Simulation summary

r2SCAN run on V3GaO in Cmcm, No. 63 finished: largest local moment = 1.43 μB, magnetic polarization J = 0.00 T, magnitude of the spin polarisation P at the Fermi energy = 0.00 %
r2SCAN run on CoPdSi in P4/nmm (remark: the magnetic order is undecided) finished: largest local moment = 0.34 μB, magnetic polarization J = 0.09 T, magnitude of the spin polarisation P at the Fermi energy = 40 %, energy advantage of parallel spin alignment over the best alternative arrangement = 0.0 meV per magnetic atom
r2SCAN run on cubic LaMn7O12 finished: largest local moment = 3.41 μB, magnetic polarization J = 1.57 T, magnitude of the spin polarisation P at the Fermi energy = 100 %, energy advantage of parallel spin alignment over the best alternative arrangement = 6 meV per magnetic atom [experiment: LaMn7O12 (C2/m): net moment 0.2 μB/atom (a remanent moment, at a low temperature, by magnetisation measurements, on a polycrystal); LaMn7O12 (monoclinic quadruple perovskite I2/m, C2/m): ordered moment 3.86 μB (for Mn, 1.5 K, neutron powder diffraction)]
r2SCAN+U run on La2Ni2O5 in C2/c finished: largest local moment = 1.62 μB, magnetic polarization J = 0.00 T, energy advantage of parallel spin alignment over the best alternative arrangement = -25 meV per magnetic atom